Simulation summary

## AgAuGa<sub>2</sub>S<sub>4</sub> (P222<sub>1</sub>, No. 17)
PBEsol results
lattice constant a: 5.600 Å
lattice constant b: 10.57 Å
lattice constant c: 5.625 Å
density: 5.713 g/cm³
mean distance to the nearest neighbour: 2.333 Å

## Ba<sub>2</sub>CaNbS<sub>6</sub> (C2/m, No. 12), at p = 2 GPa
r²SCAN results
lattice constant a: 12.27 Å
lattice constant b: 6.679 Å
lattice constant c: 7.478 Å
density: 3.993 g/cm³
mean distance to the nearest neighbour: 2.589 Å
shortest distance from S to its first shell of neighbours: 2.419 Å

## Si9C7 (P3m1), at 8 GPa
r2SCAN+rVV10 results
lattice constant a: 2.814 Å
lattice constant c: 24.56 Å
density: 3.322 g/cm³
mean distance to the nearest neighbour: 1.866 Å
shortest distance from C to its first shell of neighbours: 1.529 Å
longest distance from C to its first shell of neighbours: 1.889 Å

## Na<sub>3</sub>Sr<sub>3</sub>Sb<sub>2</sub>Bi (P-62m, No. 189)
PBEsol results
lattice constant a: 8.216 Å
lattice constant c: 4.860 Å
density: 4.585 g/cm³
mean distance to the nearest neighbour: 3.256 Å

## Ti<sub>3</sub>Te<sub>2</sub>Se (C2/m, No. 12)
r2SCAN+D3(BJ) results
lattice constant a: 14.83 Å
lattice constant b: 4.941 Å
lattice constant c: 6.943 Å
density: 6.237 g/cm³
mean distance to the nearest neighbour: 2.661 Å
β of the conventional cell: 90.32 °

## C<sub>4</sub>H<sub>6</sub>Cl<sub>10</sub>Ge<sub>4</sub> (P-1, No. 2)
HSE06+D3 results
lattice constant a: 6.385 Å
lattice constant b: 8.587 Å
lattice constant c: 9.340 Å
density: 2.336 g/cm³
mean distance to the nearest neighbour: 1.669 Å

## BaMg<sub>2</sub>Au<sub>2</sub> (I4/mmm, No. 139), uniaxial strain ε = -0.75% along [001]
r²SCAN results
lattice constant a: 4.473 Å
lattice constant c: 12.56 Å
density: 7.664 g/cm³
mean distance to the nearest neighbour: 2.913 Å
shortest distance from Au to its first shell of neighbours: 2.764 Å
longest distance from Au to its first shell of neighbours: 3.033 Å

## C14H10Br2 (P21/c), at 0.5 GPa
HSE06+D3 results
lattice constant a: 5.557 Å
lattice constant b: 16.57 Å
lattice constant c: 7.077 Å
density: 1.953 g/cm³
mean distance to the nearest neighbour: 1.188 Å
shortest distance from Br to its first shell of neighbours: 1.901 Å

## Ni<sub>2</sub>PdSn<sub>2</sub> (P3m1, No. 156)
r²SCAN results
lattice constant a: 4.228 Å
lattice constant c: 5.268 Å
density: 9.392 g/cm³
mean distance to the nearest neighbour: 2.546 Å
shortest distance from Sn to its first shell of neighbours: 2.445 Å
longest distance from Sn to its first shell of neighbours: 2.873 Å

## Mg<sub>2</sub>Cd<sub>3</sub>ZnS<sub>6</sub> (P2/m, No. 10), uniaxial strain ε = -1% along [001]
r²SCAN results
lattice constant a: 6.574 Å
lattice constant b: 3.789 Å
lattice constant c: 9.203 Å
density: 4.663 g/cm³
mean distance to the nearest neighbour: 2.550 Å
shortest distance from Cd to its first shell of neighbours: 2.594 Å

## Hf<sub>5</sub>Zn<sub>3</sub> (P4/mmm, No. 123), -2% isotropic strain within the (001) plane
r²SCAN results
lattice constant a: 3.164 Å
lattice constant c: 14.99 Å
density: 12.05 g/cm³
mean distance to the nearest neighbour: 2.872 Å
shortest distance from Zn to its first shell of neighbours: 2.846 Å
longest distance from Zn to its first shell of neighbours: 3.164 Å

## Hf<sub>3</sub>NbCN<sub>3</sub> (Amm2, No. 38), -1.5% isotropic strain within the (001) plane
r²SCAN results
lattice constant a: 3.151 Å
lattice constant b: 6.314 Å
lattice constant c: 9.119 Å
density: 12.49 g/cm³
mean distance to the nearest neighbour: 2.215 Å
shortest distance from C to its first shell of neighbours: 2.200 Å

## dibarium trisilicate (P2<sub>1</sub>, No. 4), -0.75% isotropic strain within the (001) plane
r²SCAN results
lattice constant a: 12.38 Å
lattice constant b: 4.657 Å
lattice constant c: 14.07 Å
density: 3.995 g/cm³
mean distance to the nearest neighbour: 1.772 Å
shortest distance from O to its first shell of neighbours: 1.580 Å
expt.: unstrained Ba2Si3O8 (P21/c): density 3.93 g/cm³

## Sr2Pt4AgSb3 (P-4m2), -4.5% uniaxial strain along [001]
r²SCAN results
lattice constant a: 4.755 Å
lattice constant c: 10.02 Å
density: 10.47 g/cm³
mean distance to the nearest neighbour: 2.781 Å
shortest distance from Pt to its first shell of neighbours: 2.555 Å
longest distance from Pt to its first shell of neighbours: 2.684 Å

## Cu<sub>6</sub>Sn (R-3m, No. 166), +1.5% isotropic strain within the (10-10) plane
r²SCAN results
lattice constant a: 4.112 Å
lattice constant c: 18.46 Å
density: 9.067 g/cm³
mean distance to the nearest neighbour: 2.472 Å
shortest distance from Sn to its first shell of neighbours: 2.621 Å
longest distance from Sn to its first shell of neighbours: 2.655 Å

## Ag<sub>4</sub>Au<sub>4</sub>Al (Cm, No. 8), -2% isotropic strain within the (001) plane
r²SCAN results
lattice constant a: 11.90 Å
lattice constant b: 4.063 Å
lattice constant c: 8.683 Å
density: 13.55 g/cm³
mean distance to the nearest neighbour: 2.793 Å
shortest distance from Ag to its first shell of neighbours: 2.788 Å

## double perovskite Ba2CoO6W
r²SCAN results
lattice constant a: 8.089 Å
density: 7.697 g/cm³
mean distance to the nearest neighbour: 2.140 Å
expt.: a = 8.103 Å (diffraction)

## TiMoCo<sub>6</sub> (P-6m2, No. 187), at p = 8 GPa
r²SCAN results
lattice constant a: 4.990 Å
lattice constant c: 4.019 Å
density: 9.532 g/cm³
mean distance to the nearest neighbour: 2.421 Å
shortest distance from Ti to its first shell of neighbours: 2.495 Å
longest distance from Ti to its first shell of neighbours: 2.510 Å

## Sr<sub>3</sub>Mg<sub>2</sub>Ag<sub>2</sub>Bi<sub>4</sub> (P-3m1, No. 164), -1.2% isotropic strain within the (0001) plane
r²SCAN results
lattice constant a: 4.811 Å
lattice constant c: 16.84 Å
density: 6.705 g/cm³
mean distance to the nearest neighbour: 3.026 Å
shortest distance from Bi to its first shell of neighbours: 2.779 Å
longest distance from Bi to its first shell of neighbours: 2.963 Å

## Ti<sub>2</sub>ZnGa (P4/mmm, No. 123), +3.6% isotropic strain within the (001) plane
r²SCAN results
lattice constant a: 4.147 Å
lattice constant c: 3.645 Å
density: 6.115 g/cm³
mean distance to the nearest neighbour: 2.761 Å
shortest distance from Zn to its first shell of neighbours: 2.761 Å
longest distance from Zn to its first shell of neighbours: 2.932 Å

## CaCu5-type YCo<sub>5</sub>, uniaxial strain ε = +1% along [11-20]
PBEsol results
lattice constant a: 4.835 Å
lattice constant c: 3.888 Å
density: 8.036 g/cm³
mean distance to the nearest neighbour: 2.458 Å
shortest distance from Co to its first shell of neighbours: 2.383 Å
longest distance from Co to its first shell of neighbours: 2.443 Å
expt.: unstrained YCo5 (hexagonal, P6/mmm): density 7.59 g/cm³; unstrained YCo5 (P6/mmm): a = 4.94, c = 3.98 Å

## AlAuB<sub>4</sub> (P6/mmm, No. 191), at p = 3 GPa
r²SCAN results
lattice constant a: 3.019 Å
lattice constant c: 7.129 Å
density: 7.885 g/cm³
mean distance to the nearest neighbour: 1.995 Å
shortest distance from Al to its first shell of neighbours: 2.307 Å
longest distance from Al to its first shell of neighbours: 2.307 Å

## LaCuCoP<sub>2</sub> (I-4m2, No. 119)
PBEsol results
lattice constant a: 3.941 Å
lattice constant c: 9.827 Å
density: 7.034 g/cm³
mean distance to the nearest neighbour: 2.446 Å

## La5ZnPb3 (P63/mcm), +0.8% biaxial strain in the (0001) plane
r²SCAN results
lattice constant a: 9.901 Å
lattice constant c: 6.930 Å
density: 7.798 g/cm³
mean distance to the nearest neighbour: 3.281 Å
shortest distance from Pb to its first shell of neighbours: 3.323 Å
longest distance from Pb to its first shell of neighbours: 3.634 Å

## Pd<sub>6</sub>AuCu (P4/mmm, No. 123), uniaxial strain ε = -1.2% along [001]
r²SCAN results
lattice constant a: 3.925 Å
lattice constant c: 7.688 Å
density: 12.60 g/cm³
mean distance to the nearest neighbour: 2.712 Å
shortest distance from Cu to its first shell of neighbours: 2.691 Å
longest distance from Cu to its first shell of neighbours: 2.776 Å

## Li<sub>3</sub>NbS<sub>2</sub>Se<sub>2</sub> (Cmm2, No. 35), +0.8% isotropic strain within the (100) plane
HSE06 results
lattice constant a: 8.446 Å
lattice constant b: 9.063 Å
lattice constant c: 6.230 Å
density: 2.339 g/cm³
mean distance to the nearest neighbour: 2.390 Å
shortest distance from Nb to its first shell of neighbours: 2.258 Å

## Ga2AsSb (Fdd2), I-4 order
r²SCAN results
lattice constant a: 8.351 Å
lattice constant b: 8.358 Å
lattice constant c: 11.75 Å
density: 5.444 g/cm³
mean distance to the nearest neighbour: 2.513 Å

## GePbC<sub>2</sub> (P3m1, No. 156), at p = 1 GPa
r2SCAN+rVV10 results
lattice constant a: 3.278 Å
lattice constant c: 25.90 Å
density: 8.375 g/cm³
mean distance to the nearest neighbour: 2.000 Å
shortest distance from C to its first shell of neighbours: 1.523 Å
longest distance from C to its first shell of neighbours: 2.293 Å

## C12H8Br2AuN4 (P-1), at 2.5 GPa
r2SCAN+D3(BJ) results
lattice constant a: 6.680 Å
lattice constant b: 7.065 Å
lattice constant c: 7.723 Å
density: 3.142 g/cm³
mean distance to the nearest neighbour: 1.284 Å
shortest distance from H to its first shell of neighbours: 1.079 Å

## Cs<sub>3</sub>RbSn<sub>4</sub>Bi<sub>4</sub> (Cm, No. 8)
r²SCAN results
lattice constant a: 29.42 Å
lattice constant b: 4.616 Å
lattice constant c: 7.965 Å
density: 5.725 g/cm³
mean distance to the nearest neighbour: 3.291 Å
β of the conventional cell: 105.7 °

## Fe<sub>2</sub>Co<sub>2</sub>Pd<sub>3</sub> (R3m, No. 160), +1.6% isotropic strain within the (0001) plane
PBEsol results
lattice constant a: 2.711 Å
lattice constant c: 42.78 Å
density: 10.04 g/cm³
mean distance to the nearest neighbour: 2.469 Å
shortest distance from Pd to its first shell of neighbours: 2.590 Å
longest distance from Pd to its first shell of neighbours: 2.798 Å

## CoPd4Ni2Cu (P4mm), +1% biaxial strain in the (001) plane
PBEsol results
lattice constant a: 2.698 Å
lattice constant c: 14.08 Å
density: 10.78 g/cm³
mean distance to the nearest neighbour: 2.586 Å
shortest distance from Pd to its first shell of neighbours: 2.577 Å
longest distance from Pd to its first shell of neighbours: 2.698 Å